When Ba3Al3N5 (P-1) is calculated with DD-RSH-CAM with spin-orbit coupling, the calculated minimum direct energy gap less the fundamental gap with the dielectric-dependent range-separated hybrid DD-RSH-CAM is 0.14 eV.
We ran r2SCAN on the (201) surface of SrPd4Te2 (P42/mnm) and found that its work function φ is 4.12 eV.
We ran PBEsol on AuZn15Sn16Sb32 (P-4) and found that its magnetic moment per atom is 0.00 Bohr magnetons per atom.
When the sodium interstitial in Sr3Y(BO3)3 (R-3) is calculated with r2SCAN, the binding energy of a single interstitial Na atom is -2.59 eV, the single-Na insertion potential is -2.59 V, the partial atomic volume of a single added Na atom is 11.2 Å3 and the ΔM_tot of the cell on adding one Na atom is 1 Bohr magnetons.
We ran r2SCAN on LaTi2Rh2 (I4/mmm) and found that its crystallographic density Dx is 7.34 g/cm3, its energy above the convex hull of competing phases is 40 meV/atom, its cohesive energy is 5.52 eV/atom and its total density of states (TDOS) at EF is 0.93 per eV per atom.
When CaLa2Se4 (I-42d) is calculated with the study of doping limits (r²SCAN+rVV10, against HSE06's band edges), the p-type doping limit above the VBM is 1.28 eV and the n-type dopability limit below the conduction-band minimum (CBM) is -0.07 eV.
When the (101) perovskite CaTcO3 surface is calculated with r2SCAN (remark: may be polar), the surface energy σ is 1.51 J/m2.
When Ni5HfO4(BO3)2 (Pnma) is calculated with r²SCAN+U, the lowest antisite pair formation energy is 0.69 eV.
We ran r²SCAN+rVV10 on Ho6OsO12 (R-3) and found that its E_form is -3.43 eV/atom.
We ran HSE06 on double perovskite La2ZnTiO6 and found that its calculated minimum direct band gap is 4.75 eV, its crystallographic density Dx is 6.56 g/cm3 and its energy above the convex hull of competing phases is 25 meV/atom. As measured, La2ZnTiO6 (P21/c) has a band gap of 3.9 eV (powder, diffuse reflectance).
When Hg24Cd7TiSe32 (Cm) is calculated with r²SCAN+rVV10 (remark: the magnetic order is undecided), the max. atomic moment is 1.04 Bohr magnetons, the magnetisation μ0M is 0.01 T, the abs(P(EF)) is 76 % and the lowest energy among non-FM spin configurations, referenced to FM is 0.0 meV per magnetic atom.
When InP3O9 (P-1) is calculated with derived from a search for surface states (r²SCAN) (remark: may differ on a face or cut of like energy), the surface band gap as a percentage of the bulk gap at the semi-local level is 45 %.
When skutterudite Sn3Ir2Te3 is calculated with r²SCAN+rVV10, the elastic shear modulus is 59 GPa and the modulus of elasticity is 147 GPa.
We ran r2SCAN on Rb3Y(BO3)2 (Pnnm) and found that its B0 is 75 GPa.
When Li4V5O10 (P1) is calculated with r²SCAN+U, the elastic shear modulus is 69 GPa and the modulus of elasticity is 171 GPa.
When AgAuSe (C2/m) is calculated with r2SCAN, the elastic shear modulus is 14 GPa and the modulus of elasticity is 37 GPa.